Computed values

formula & symmetry & method & volume [Å³/atom] & measured \\
\hline
C3H7O2N & P-1 & r2SCAN+rVV10 & 9 & volume = 9.91 Å³/atom (diffraction) \\